First-principles data

| formula | space group | functional | remark | net magnetization [μB per atom] | expt. |
|---|---|---|---|---|---|
| MnPSe3 | R-3 | B3LYP | it relaxed far from the starting structure; in its own antiferromagnetic order | 0.00 | - |
| MnPd | Pm-3m | r2SCAN0 | in its own antiferromagnetic order | 0.00 | - |
| GdPt | Pnma | DFT (PBE) | in its own antiferromagnetic order | 0.00 | saturation moment per atom 3.35 μB (polycrystal, 4.2 K, spontaneous magnetization) |
| YNi<sub>2</sub>B<sub>2</sub>C | I4/mmm | r2SCAN meta-GGA | - | 0.00 | - |
| TiAu2 | I4/mmm | rVV10 | in its own antiferromagnetic order | 0.00 | - |
| GdAs | Fm-3m | DFT (PBE) | - | 3.50 | - |
| TlAgSe<sub>2</sub> | P-31m | r2SCAN-L | - | 0.00 | - |
| Ti3SiC2 | P63/mmc | BLYP | - | 0.00 | - |
| C15 GdPt<sub>2</sub> | - | optB86b-vdW | in its own antiferromagnetic order | 0.00 | saturation moment per atom 2.26 μB |
| Ni<sub>2</sub>TiSn | Fm-3m | DFT-LDA | - | 0.00 | - |
| yttrium iron garnet (Y<sub>3</sub>Fe<sub>5</sub>O<sub>12</sub>) | - | BEEF-vdW | - | 0.25 | saturation moment per atom 0.251 μB (garnet, 0 K) |
| Ni2VGa | Fm-3m | r2SCAN+D3 | - | 0.00 | - |
| CrSb2 | Pnnm | r2SCAN+rVV10 | in its own antiferromagnetic order | 0.00 | CrSb2 (I4/mcm): saturation moment per atom 0.4 μB (saturation moment) |
| pyrochlore Yb<sub>2</sub>Ti<sub>2</sub>O<sub>7</sub> | - | r2SCAN+rVV10 | - | 0.18 | - |
| EuAuSb | P6<sub>3</sub>/mmc | r2SCANh | - | 2.33 | saturation moment per atom 2.273 μB (single crystal, in a saturating field, in the basal plane, Isothermal magnetization at 2 K) |
| A15 Cr<sub>3</sub>Ga | - | HSEsol | in its own antiferromagnetic order | 0.00 | - |
| spinel Yb<sub>2</sub>CdS<sub>4</sub> | - | revPBE+D3 | in its own antiferromagnetic order | 0.00 | - |
| CuCrO<sub>2</sub> | R-3m | r2SCAN meta-GGA | in its own antiferromagnetic order | 0.00 | - |
| fcc Ir | Fm-3m | r2SCAN0 | - | 0.00 | - |
| pyrophanite (MnTiO3) | R-3 | r2SCAN+rVV10 | in its own antiferromagnetic order | 0.00 | - |
| CeVO4 | I41/amd | RPBE | - | 0.17 | - |
| LaV<sub>2</sub>Al<sub>20</sub> | Fd-3m | DFT (PBE) | - | 0.00 | - |
| rocksalt EuS | - | r2SCAN meta-GGA | - | 3.50 | saturation moment per atom 3.44 μB (rock-salt) |
| kalininite (ZnCr<sub>2</sub>S<sub>4</sub>) | - | SCAN | - | 0.86 | saturation moment per atom 0.8571 μB (single crystal, in a saturating field, 1.5 K, pulsed-field magnetisation) |
| FeAl2O4 | Fd-3m | B3LYP | in its own antiferromagnetic order | 0.00 | - |
| C14 TiMn<sub>2</sub> | - | vdW-DF-cx | - | 0.00 | - |
| Th3P4-type La<sub>3</sub>S<sub>4</sub> | - | MS2 | - | 0.00 | - |
| CuV<sub>2</sub>S<sub>4</sub> | Fd-3m | revPBE | in its own antiferromagnetic order | 0.00 | - |
| EuB6 | Pm-3m | r2SCAN+rVV10 | - | 0.98 | net moment 1 μB/atom |
| full-Heusler Co<sub>2</sub>MnSi | - | PBE+D3 | - | 1.25 | saturation moment per atom 1.24 μB (bulk) |
| EuIrGe3 | I4mm | vdW-DF2 | in its own antiferromagnetic order | 0.00 | saturation moment per atom 1.4 μB (single crystal, in a saturating field, high-field magnetization) |
| CeCo3B2 | No. 191 | LAK | - | 0.00 | - |